Computed values

Crystal	Space group	System	lab value	Method	Remark	Result
HfPtSe$_2$Te$_2$	P2/m, no. 10	at 1 GPa	-	r²SCAN+D3(BJ)	-	theoretical bandgap 0.00 eV
HfTaNb$_4$N$_6$	Pm, no. 6	-3.6% uniaxial strain along [010]	-	PET-OMAD-S (machine-learned potential)	-	mean atomic volume 10.4 A^3/atom
TiMoN$_2$	P6$_3$/mmc, no. 194	at 8 GPa	-	SevenNet-l3i5 (machine-learned potential)	-	frequency of the lowest Γ-point optical mode (negative values denote imaginary frequencies) -121.4 cm⁻¹
InGa$_2$As$_3$	Imm2, no. 44	+1% biaxial strain in the (010) plane, other dimensions held	-	DFT-PBEsol	-	mean distance to the closest neighbouring atom 2.490 Å; minimum first-shell distance around As 2.462 Å; first-shell As bond distance (max.) 2.646 Å
gamma-aluminum trihydride	-	-1% uniaxial strain along [100]	AlH3 (Pnnm): a = 5.381, b = 7.356, c = 5.775 Å (293 K, diffraction, on the paper's own axes); unstrained AlH3 (α, R-3c): density = 1.477 g/cm³	DFT-PBEsol	-	unit cell dimension a 5.365 Å; b 7.382 Å; cell parameter along the c axis 5.747 Å; density ρ 1.313 g/cm^3; mean distance to the closest neighbouring atom 1.708 Å; minimum first-shell distance around H 1.681 Å
HfTiTaN3	P-3m1	-	-	PET-OMAD-S (machine-learned potential)	-	mean atomic volume 10.4 A^3/atom
LaYO$_3$ (lanthanum yttriate)	P3m1, no. 156	-2.25% uniaxial strain along [1-100]	-	DFT-r2SCAN	-	theoretical smallest direct gap 4.907 eV
BaSrAs	Imm2	-	-	DFT (LDA)	-	average DOS within approximately ±0.2 eV of the Fermi level 0.429 states/eV per atom
WC-type hafnium monosulfide	-	-	-	DFT-r2SCAN	without LO-TO splitting	highest optical phonon frequency at Γ 318 cm⁻¹
yellow-phase caesium lead triiodide	-	+3.6% shear strain between [001] and [010]	-	SevenNet-l3i5 (machine-learned potential)	-	E$_{strain}$ 0.777 meV per atom; shear stress σ$_s$ 0.143 GPa
4H-carborundum	-	+2.4% uniaxial strain along [1-100]	unstrained SiC (3-layer polytype, F-43m): highest zone-centre phonon = 795 cm⁻¹ (Raman)	Vashishta (force field)	without LO-TO splitting	highest optical phonon frequency at Γ 1037 cm⁻¹
SiGe	P$\bar{3}$m1, no. 164	+1.6% biaxial strain in the (11-20) plane	-	BLYP	-	frequency of the lowest Γ-point optical mode (negative values denote imaginary frequencies) 88.04 cm⁻¹